First-principles data

rhombohedral Mo$_2$V$_2$O$_{11}$ [R$\bar{3}$m, No. 166], ε_[0001] = -1%, uniaxial by PBE+D3(BJ) => mean transverse strain 0.120 %
fluorite cerium dioxide by HSE03 => calculated smallest direct gap 3.547 eV [measured: smallest direct gap 3.37 eV (fluorite, powder, diffuse reflectance)]
WNbS2Se2 [P3m1] by optB88-vdW => density of states within about 0.2 eV of the Fermi level 0.473 states/eV per atom
monoclinic SnHfMg$_4$O$_8$ [P2/m, No. 10] by r2SCAN meta-GGA => mean distance from the Mg site to its 6 nearest neighbours 2.141 Å
ordered W$_{0.5}$Mo$_{0.5}$S$_2$, two-dimensional (2D) nanosheet, biaxially strained in plane by -0.75% by TPSS => ionization potential 5.85 eV
SnSiO4 [I41md], +2.4% biaxial strain in the (001) plane, other dimensions held by r2SCAN+rVV10 => electron effective mass 0.28 m_e
tetragonal ordered CuIn$_{0.5}$Ga$_{0.5}$Se$_2$ [I$\bar{4}$, No. 82] by RPBE+D3 (remark: doubtful: the gap is so narrow that the bands may be crossed or inverted) => calculated smallest direct gap 0.047 eV
orthorhombic InFe$_2$ [Cmmm, No. 65] by DFT (PBEsol) (remark: not the ground state) => density of states within about 0.4 eV of the Fermi level 0.881 states/eV per atom, largest spin moment on one atom 2.234 μB